Calculated properties

Formula & Space group & Case & Theory & Remark & Result & measured \\
\hline
pyrite-type RuS2 & Pa-3 & - & PBE & - & bulk modulus K 173 GPa & - \\
Bi1 Cd1 Sb1 Sn1 & R3m, No. 160 & - & r2SCAN & doubtful & mean Fermi velocity ⟨v$_{F}$⟩ 8.251 10⁵ m/s & - \\
CuAlSSe & R3m & - & PBE & - & formation energy -0.7 eV per atom & - \\
Sr2WReO6 & Fm-3m & - & PBEsol & - & calculated density 8.549 g cm⁻³; average distance from each atom to its closest neighbor 2.131 angstrom; cell parameter a 7.928 angstrom; average distance from the W site to its 6 nearest neighbors 1.957 angstrom & - \\
alpha-GeTe & R3m & - & PET-OMAD-S (machine-learned potential) & - & volume per atom 26 Å3/atom & GeTe (Fm-3m): volume 27.27 Å³/atom (diffraction) \\
B3 C1 Mn3 & P6$_{3}$/mmc, No. 194 & - & PBE & - & formation energy 0.3 eV per atom & - \\
CdHg5Te6 & Pm & - & Stillinger-Weber (force field) & - & volume per atom 34 Å3/atom & - \\
Mg1 Pb2 S2 Se1 & Immm, No. 71 & (001) plane strained biaxially by -3.6% & LDA & - & strain energy 24.64 meV atom⁻¹; half-trace of the in-plane stress tensor (compression negative) -4.912 GPa & - \\
Al1 Zn1 & P$\bar{6}$m2, No. 187 & - & PBE+D3 & - & DOS within ~0.2 eV of E$_{F}$ 0.349 states/eV per atom; mean Fermi velocity ⟨v$_{F}$⟩ 14.71 10⁵ m/s & - \\
A15 Nb3Sn & Pm-3n & - & PBE & - & DOS within ~0.2 eV of E$_{F}$ 1.447 states/eV per atom & - \\
Mo1 W2 & P$\bar{3}$m1, No. 164 & +1.5% (0001) biaxial strain, out-of-plane dimension fixed & PBEsol & - & min. optical phonon freq. at Γ (imag. as negative) 151.9 1/cm & - \\
I3 P1 Sc2 & P4/mmm, No. 123 & - & PBE & - & elastic stiffness c33 124.8 GPa; elastic stiffness c44 16.04 GPa; Poisson's ratio (Voigt–Reuss–Hill average) 0.251; longitudinal acoustic velocity (polycrystalline average) 4.211 km/s; transverse elastic wave velocity in the polycrystal 2.428 km/s; θ$_{D}$^el 257.4 K & - \\
ordered Ti$_{0.5}$Zr$_{0.5}$C & P4/mmm, No. 123 & - & PBE & - & bulk modulus K 228 GPa & - \\
B1 Co6 Ge4 & P6$_{3}$/mmc, No. 194 & - & PBE & - & formation energy -0.2 eV per atom & - \\
Al1 N1 & Fm$\bar{3}$m, No. 225 & - & PET-MAD-S 1.6 (machine-learned potential) & - & longitudinal acoustic velocity (polycrystalline average) 10.99 km/s; transverse elastic wave velocity in the polycrystal 6.992 km/s; θ$_{D}$^el 1133 K & Al1 N1 (P63mc): longitudinal speed of sound 11350 m/s, transverse speed of sound 6.4 km/s (from the single-crystal elastic constants); Al1 N1 (hexagonal, P63mc): Debye temperature 950 K (from elastic constants, from polycrystalline elastic constants) \\
C1 N5 Ta7 W1 & Amm2, No. 38 & - & r2SCAN & - & calculated band gap 0.0 eV & - \\